CoIn₄Cu₅ (P3m1, no. 156) was studied in PBEsol, where its density of states within about 0.2 eV of the Fermi level equals 0.564 states/eV per atom and its largest spin moment on one atom equals 1.333 μB.
NpP (P-6m2, no. 187) was studied in SevenNet-0 (machine-learned potential), where its bulk modulus equals 80 GPa.
Within PET-OMat-S+D3(BJ) (machine-learned potential), Cd4SeTeS2 (Amm2) (+1.6% biaxial strain in the (100) plane) is found to have a volume of 28.8 Å³ per atom.
GaTaO4 (C2/m) was studied in r2SCAN (remark: doubtful), where its mean electron mass equals 1.51 electron masses.
C₅N₄ (R3c, no. 161) (under biaxial strain of +2% in the (11-20) plane) was studied in PET-OMat-S+D3(BJ) (machine-learned potential), where its volume equals 15.1 Å³ per atom.
Within MACE-MPA-0 (machine-learned potential), Mg₂BiPO₆ (Cmcm, no. 63) is found to have an energy of formation of -2.46 eV per atom.
Within PBEsol, NbTa₃Co₇Cu (P3m1, no. 156) ([1-100]–[0001] shear strain: +1.5%) is found to have a net moment of 0.19 μB per atom.
Within LDA, YAgCuZn (F-43m) is found to have an energy of formation of -0.20 eV per atom.
In the lab, PuSi (Pnma) shows a volume of 21.85 Å³/atom (diffraction). PuSi (Pnma, no. 62) was studied in GAM, where its volume equals 21.9 Å³ per atom.
Within DD-r²SCANH, Ca₃Sc₄O₉ (R3, no. 146) is found to have a computed smallest direct gap of 6.663 eV.
GaInCr₂O₈ (P-3m1, no. 164) was studied in HSE06 (remark: doubtful), where its mean electron mass equals 1.71 electron masses.
Within HSE06, Zn₂MgWO₆ (P2₁/c, no. 14) is found to have an onset of strong absorption (10 per μm) of 4.422 eV, a reflectance at 589 nm of 14.94 %, a refractive index at 589 nm of 2.260, an extinction coefficient at 589 nm of 0.000, a refractive index at 193 nm of 1.522 and an extinction coefficient at 193 nm of 1.205.
Within LDA, L12 Ni₃Si ([110]–[001] shear strain: +2.4%) is found to have a density of states within about 0.2 eV of the Fermi level of 0.521 states/eV per atom, a mean Fermi velocity of 1.549 10⁵ m/s, an energy relative to the unstrained cell of 2.800 meV/atom and a shear stress of 3.700 GPa.
CaLaGaPb (Amm2, no. 38) was studied in vdW-DF3-opt1, where its energy of formation equals -0.60 eV per atom.
InGeSb (R3m) was studied in PBEsol, where its bulk modulus equals 33 GPa.
C₁₀H₁₀F₆IN₂P (C2/m, no. 12) was studied in LDA (remark: doubtful), where its mean electron mass equals 2.46 electron masses.
CoRu₂Sb (Fm-3m, no. 225) was studied in PBEsol, where its orbital moment of the most magnetic element equals 0.141 μB.
PbZnSeTe (Cc, no. 9) was studied in PET-OMAD-S (machine-learned potential) (remark: without LO-TO splitting), where its top optical phonon equals 207 cm⁻¹.
As measured, S (Fddd) has a band gap of 2.65 eV (direct). S (P3₂21, no. 154) was studied in mTASK, where its computed band gap equals 3.44 eV.
ScMn₂Al₄ (I4/mmm, no. 139) (cell parameters taken from ScMn₂Ga₄) was studied in PBEsol, where its bulk modulus equals 128 GPa.
K4TlInCl6 (C2/m) (+1.5% biaxial strain in the (010) plane, other dimensions held) was studied in PBEsol, where its energy relative to the unstrained cell equals 1.880 meV/atom and its mean in-plane stress, positive in tension equals 0.629 GPa.
Within r2SCAN, Nb5Fe4Au (P4/mmm) (remark: doubtful) is found to have a net moment of 0.50 μB per atom.
Within PBEsol, Ba₂VO₃H (Immm, no. 71) (at 12 GPa) (remark: doubtful: it relaxed to a cell whose proportions differ from the given one's by over 8%) is found to have a net moment of 0.00 μB per atom.
HfZrSi₂C₄ (P3m1, no. 156) was studied in PBEsol, where its onset of strong absorption (10 per μm) equals 0.940 eV, its reflectance at 589 nm equals 31.88 %, its refractive index at 589 nm equals 3.415, its extinction coefficient at 589 nm equals 0.748, its refractive index at 193 nm equals 2.270 and its extinction coefficient at 193 nm equals 2.458.